Calculated properties

When TiO2 (Pbca) is measured, the volume is 10.72 Å³/atom (diffraction). According to rigid-ion Morse (force field), brookite titanium dioxide (Pbca) has a volume of 10.8 Å³ per atom.
At the PET-MAD-S 1.6 (machine-learned potential) level, W3Nb2 (C2/m) shows a formation enthalpy of -0.04 eV per atom.
According to PET-OMat-S (machine-learned potential), K2TaNbO6 (P4/mmm) has a volume of 13.2 Å³ per atom.
According to SevenNet-l3i5 (machine-learned potential), HfNbO4 (P-4m2) (-2.4% [110] uniaxial strain) has a strain energy of 6.044 meV atom⁻¹ and a uniaxial tensile stress (negative in compression) of -6.918 GPa.
At the r2SCAN meta-GGA level, Be2SeSO2 (R3m) (remark: doubtful: it includes the strain energy of another functional's geometry) shows a formation enthalpy of -0.67 eV per atom.
According to r2SCAN meta-GGA, HfZr3C4 (Pm-3m) (-1% uniaxial strain along [111]) has a lattice parameter a of 4.684 Å, a crystallographic density Dx of 8.083 g/cm^3, an average nearest-neighbor distance of 2.342 Å, a minimum first-shell coordination distance d_min of Hf of 2.342 Å, a longest Hf bond length in the first coordination shell of 2.342 Å and an avg. transverse strain εT of 0.212 %.
According to HSE06 hybrid DFT, ordered InSb0.25P0.75 (P-43m) has a calculated minimum direct band gap of 0.649 eV.
According to DFT (PBE), SnPbGeSi3N8 (Pm) (biaxially strained by -2% in the (001) plane) has an electron effective mass m* of 0.37 m₀.
Experimentally, unstrained NiSi (Pnma) has a volume of 12.15 Å³/atom (diffraction). At the SevenNet-0 (machine-learned potential) level, B20 nickel monosilicide (+1.5% [110] uniaxial strain) shows a volume of 11.5 Å³ per atom.
At the DFT (PBEsol) level, TiNbRu4IrAl3 (Amm2) (-0.75% biaxial strain in the (100) plane) shows a calculated bandgap energy of 0.00 eV.
According to PET-OMat-S (machine-learned potential), ordered Ge0.4Si0.6 (R3m) (biaxially strained by +1% in the (0001) plane) has a volume of 22.0 Å³ per atom.
At the HSE06@PBE level, monoclinic cesium hydrogen sulfate (biaxially strained by -0.5% in the (100) plane) shows a calculated minimum direct band gap of 7.211 eV.
According to CHGNet 0.3.0 (machine-learned potential), ordered In0.5Ga0.25Sc0.25N (I-4) (biaxially strained by +1.6% in the (100) plane) has a volume of 14.7 Å³ per atom.
Measurements on GaSb (F-43m) find a highest zone-centre phonon of 226 cm⁻¹ (by Raman scattering, on a bulk sample). According to PET-OMAD-S (machine-learned potential), GaSb (P4/mmm) (at 1.5 GPa) (remark: without LO-TO splitting) has a highest Γ-point phonon frequency of 125 cm-1.
At the DFT (PBE) level, Zr2FeAl (Pbcm) shows a lattice parameter a of 5.414 Å, a cell length b of 10.36 Å and a lattice constant c of 5.158 Å.
According to DFT (PBE), Co5Ag6Cu (P3m1) (biaxially strained by -1.2% in the (10-10) plane) has a lattice constant c of 26.57 Å, a crystallographic density Dx of 9.655 g/cm^3, an average nearest-neighbor distance of 2.602 Å, a minimum first-shell coordination distance d_min of Cu of 2.711 Å, a longest Cu bond length in the first coordination shell of 2.757 Å and an out-of-plane strain ε⊥ for the (10-10) orientation of 1.014 %.
According to DFT (PBE), a sheet of CrAsS4 (+2.25% biaxial strain in its plane) (remark: not the ground state) has an E_vac − E_VBM of 5.76 eV.
At the DFT-LDA level, a 2D sheet of GaSbSe2Te (isotropic in-plane strain of +3%) (remark: doubtful) shows an E_vac − E_CBM of 5.39 eV.
At the DFT (PBE) level, InAlO3 (P63/mmc) (+2% biaxial strain parallel to (10-10), zero out-of-plane strain) shows a calculated minimum direct band gap of 2.175 eV.
According to DFT (PBE), NaBiSn2O6 (P4mm) has a crystallographic density Dx of 6.288 g/cm^3, an average nearest-neighbor distance of 2.087 Å, a lattice parameter a of 5.448 Å, a lattice constant c of 5.030 Å and an average first-shell bond length around the Sn site of 1.950 Å.
At the DFT (PBE) level, YLuSe2F2 (R-3m) (+1.6% biaxial strain parallel to (0001), zero out-of-plane strain) shows an average nearest-neighbor distance of 2.606 Å, a minimum first-shell coordination distance d_min of F of 2.385 Å and a longest F bond length in the first coordination shell of 2.436 Å.
According to r2SCAN+D3(BJ), ordered ScTe0.5Se0.5 (P3m1) (biaxially strained by +1.6% in the (0001) plane) (remark: doubtful: the average over energy may be far from the value at the Fermi level itself, and can even change the other way) has a mean density of states in a window of roughly ±0.4 eV centred on EF of 0.559 states/eV per atom.
At the PET-OMat-S+D3(BJ) (machine-learned potential) level, ordered In0.5Ga0.5Se0.5Te0.5 (R3m) (biaxially strained by -1.2% in the (0001) plane) (remark: without LO-TO splitting) shows a highest Γ-point phonon frequency of 252 cm-1.
According to PET-OMAD-S (machine-learned potential), ordered Sn0.2Si0.8C (R3m) has an isotropic shear modulus μ (Hill approximation) of 143.9 GPa, a Hill-averaged Young's modulus of 345.0 GPa, an elastic constant C11 of 398.0 GPa, an elastic constant C12 of 103.6 GPa, an elastic constant C13 of 59.43 GPa and an elastic constant C33 of 475.3 GPa.